Q: What does PBEsol give for tetragonal TlAlBi2 (P4/mmm)?
A: The volume is 27.5 Å³ per atom.

Task: estimate the PBE result for tetragonal Tl2Al (I4/mmm).
Answer: volume 26.8 Å³ per atom

Task: estimate the vdW-DF-cx result for 4H-ZnS (P6_3mc).
Answer: volume 19.4 Å³ per atom
Measurements on it find a volume of 19.81 Å³/atom (4-layer polytype, diffraction).

Q: What does MACE-MPA-0 (machine-learned potential) give for rhombohedral KRbCu2O3 (R-3m)?
A: The volume is 25.5 Å³ per atom.

Q: What does rev-vdW-DF2 give for trigonal ordered WS0.5SeTe0.5 (P3m1) (ordering with P3m1 symmetry, 5% of pairs unlike)?
A: The volume is 21.0 Å³ per atom.

Q: What does SevenNet-l3i5 (machine-learned potential) give for Heusler AuCuZn2 (Fm-3m)?
A: The volume is 14.8 Å³ per atom.
Measurements on AuCuZn2 (Fm-3m) find a volume of 14.38 Å³/atom (diffraction).

Q: What does LDA give for cinnabar-type HgSe (P3_221)?
A: The volume is 23.9 Å³ per atom.
Experimentally, HgSe (F-43m) has a volume of 27.98 Å³/atom (diffraction).

Task: estimate the PBE result for tetragonal TiOF2 (P4/mmm).
Answer: volume 14.3 Å³ per atom